Compound  Symmetry  Case  Functional  Remark  Result  measured
CdZn₇S₆Se₂  P3m1  Cd_Zn× (site 6 of 7), 48-atom host supercell  rev-vdW-DF2  -  theoretical max. energy gap near EF 1.131 eV; theoretical energy of the lowest unoccupied state relative to the highest occupied state 1.131 eV  -
GaAlPSb  P4̄m2  S_P (next to 4 Al), substitution level 1/8  DFT-HSE06  -  theoretical max. energy gap near EF 0.773 eV; theoretical energy of the lowest unoccupied state relative to the highest occupied state 0.000 eV  -
copper tin chloride (Cu₂SnCl₆)  -  Au_Cu in a sheet, substitution level 1/8  DFT-HSE06  doubtful  theoretical max. energy gap near EF 2.436 eV  -
theta-alumina  -  -  CAM-B3LYP  -  theoretical max. energy gap near EF 10.24 eV; theoretical energy of the lowest unoccupied state relative to the highest occupied state 10.24 eV  band gap = 7.4 eV (θ)
Ge₃Si  P3m1  -  DFT-HSE06  -  theoretical max. energy gap near EF 0.701 eV; theoretical energy of the lowest unoccupied state relative to the highest occupied state 0.701 eV  -
MgCd3Se4  P3m1  neutral Cd vacancy (site 2 of 3), 32-atom cell  DD-RSH-CAM  doubtful: the moment doesn't fit the electron count, so bands are partly filled on this k-mesh  theoretical max. energy gap near EF 1.738 eV; theoretical energy of the lowest unoccupied state relative to the highest occupied state 0.000 eV; net spin magnetic moment per cell 1 μ_B; maximum spin magnetic moment on a single atom 0.451 μ_B  -
Co4B6O13  I-43m  Bi substituting for Co, 1 in 8  B3LYP  not the ground state  theoretical max. energy gap near EF 2.616 eV; net spin magnetic moment per cell 20 μ_B; maximum spin magnetic moment on a single atom 2.603 μ_B  -
Pb₇Se₂Te₅  P1̄  -  HLE16  -  theoretical max. energy gap near EF 1.518 eV; theoretical energy of the lowest unoccupied state relative to the highest occupied state 1.518 eV  -
MoSTe  P63mc  -  r2SCAN+D3(BJ)  -  theoretical max. energy gap near EF 0.588 eV; theoretical energy of the lowest unoccupied state relative to the highest occupied state 0.588 eV  -
gallium aluminum antimonide (Ga₆AlSb₇)  Cm  -  DFT-r2SCAN  -  theoretical max. energy gap near EF 0.498 eV; theoretical energy of the lowest unoccupied state relative to the highest occupied state 0.498 eV  -
Mg₄SnSiO₈  P3m1  Snᵢ×, 42-atom host supercell  DFT-HSE06  -  theoretical max. energy gap near EF 3.123 eV; theoretical energy of the lowest unoccupied state relative to the highest occupied state 3.123 eV  -
Cd12SnSi11P18As6  P1  -  DFT-HSE06  -  theoretical max. energy gap near EF 1.931 eV; theoretical energy of the lowest unoccupied state relative to the highest occupied state 1.931 eV  -
ZnAl₂GeN₄  I4̄2m  -  r2SCAN0  -  theoretical max. energy gap near EF 5.439 eV; theoretical energy of the lowest unoccupied state relative to the highest occupied state 5.439 eV  -
TlMo₂O₂Cl₇  P1̄  Moᵢ×, 24-atom host supercell  DFT-PBEsol  -  theoretical max. energy gap near EF 0.625 eV  -
copper gallium aluminum selenide (Cu₄Ga₃AlSe₈)  P1  P_Se (site 4 of 8), substitution level 1/16  DFT-HSE06  -  theoretical max. energy gap near EF 1.406 eV; theoretical energy of the lowest unoccupied state relative to the highest occupied state 0.000 eV  -
cadmium rhodium oxide (CdRh₂O₄)  I4₁/amd  Ir_Rh, substitution level 1/8  evGW@r2SCAN  -  theoretical max. energy gap near EF 1.768 eV; theoretical energy of the lowest unoccupied state relative to the highest occupied state 1.768 eV  -
rubidium indium bismuth bromide (Rb₂InBiBr₆)  R3  Ba_Rb (site 1 of 2), substitution level 1/6  DFT-HSE06  doubtful: the cells may be in different spin or electronic states, so their differences needn't come from the stated change  theoretical max. energy gap near EF 1.590 eV; theoretical energy of the lowest unoccupied state relative to the highest occupied state 0.000 eV  -
bismuth metasilicate  Cmc2₁  Ge_Si, substitution level 1/4  GW (G0W0@HSE06)  -  theoretical max. energy gap near EF 4.443 eV; theoretical energy of the lowest unoccupied state relative to the highest occupied state 4.443 eV  -
Ca₃NSb  P6₃/mmc  -  DFT-PBEsol  -  theoretical max. energy gap near EF 0.562 eV; theoretical energy of the lowest unoccupied state relative to the highest occupied state 0.562 eV  -
Si  C2/m  -  LMBJ  -  theoretical max. energy gap near EF 1.214 eV; theoretical energy of the lowest unoccupied state relative to the highest occupied state 1.214 eV  Si (cubic, Fd-3m): band gap = 1.11 eV
magnesium lead tin selenide (Mg₂PbSnSe₄)  Pmm2  Va_Se× (site 1 of 4), 32-atom host supercell  DFT-r2SCAN  -  theoretical max. energy gap near EF 0.566 eV; theoretical energy of the lowest unoccupied state relative to the highest occupied state 0.566 eV  -
GaAl₄As₂Sb₃  Cm  -  DD-RSH-CAM  -  theoretical max. energy gap near EF 1.384 eV; theoretical energy of the lowest unoccupied state relative to the highest occupied state 1.384 eV  -
strontium lanthanum oxide (Sr₂La₂O₅)  Cmce  Ba_La, substitution level 1/8  N12-SX  doubtful: a hybrid seldom loses a moment, so this one has probably kept a false state from its start  theoretical max. energy gap near EF 4.968 eV; theoretical energy of the lowest unoccupied state relative to the highest occupied state 0.000 eV; net spin magnetic moment per cell 0.000 μ_B; maximum spin magnetic moment on a single atom 0.001 μ_B  -
chalcopyrite CdSnP2  I-42d  Pt substituting for Sn, 1 in 8  GAM  -  theoretical max. energy gap near EF 0.253 eV; theoretical energy of the lowest unoccupied state relative to the highest occupied state 0.000 eV  undoped CdSnP2 (chalcopyrite, I-42d): band gap = 1.17 eV (direct, lowest interband transition A)
La2MnNiO6  P21/c  neutral O vacancy (site 1 of 3), 40-atom cell  DFT-HSE06  -  theoretical max. energy gap near EF 1.377 eV; theoretical energy of the lowest unoccupied state relative to the highest occupied state 1.377 eV; net spin magnetic moment per cell 20 μ_B; maximum spin magnetic moment on a single atom 3.336 μ_B  undoped La2MnNiO6 (P21/c): band gap = 1.4 eV
Ga₄Al₄P₇As  P1  Hᵢ×, 32-atom host supercell  DFT-HSE06  -  theoretical max. energy gap near EF 1.538 eV; theoretical energy of the lowest unoccupied state relative to the highest occupied state 0.000 eV  -
Ba₃NiGe₂O₈  P3̄m1  -  HISS  -  theoretical max. energy gap near EF 6.281 eV; theoretical energy of the lowest unoccupied state relative to the highest occupied state 6.281 eV; maximum spin magnetic moment on a single atom 1.810 μ_B  -
alpha-BaCu₂S₂  -  Va_S× (site 2 of 2), 40-atom host supercell  DFT-HSE06  -  theoretical max. energy gap near EF 1.424 eV; theoretical energy of the lowest unoccupied state relative to the highest occupied state 1.424 eV  undoped BaCu2S2 (α, Pnma): band gap = 2.3 eV
Si₉C  I4̄  -  DFT-HSE06  -  theoretical max. energy gap near EF 1.364 eV; theoretical energy of the lowest unoccupied state relative to the highest occupied state 1.364 eV  -
cesium sodium mercury sulfide (CsNaHgS₂)  Cmme  Cd_Hg, substitution level 1/6  HISS  -  theoretical max. energy gap near EF 3.906 eV; theoretical energy of the lowest unoccupied state relative to the highest occupied state 3.906 eV  -
silver thiophosphate  Pmn2₁  Sb_S (site 2 of 3), substitution level 1/16  PBEsol+D3(BJ)  -  theoretical max. energy gap near EF 0.403 eV; theoretical energy of the lowest unoccupied state relative to the highest occupied state 0.000 eV  undoped Ag3PS4 (Pmn21): band gap = 2.43 eV (powder, diffuse reflectance)
fergusonite yttrium niobate  -  -  optPBE-vdW  -  theoretical max. energy gap near EF 3.640 eV; theoretical energy of the lowest unoccupied state relative to the highest occupied state 3.640 eV  band gap = 4.56 eV (monoclinic fergusonite, powder, 300 K, diffuse reflectance)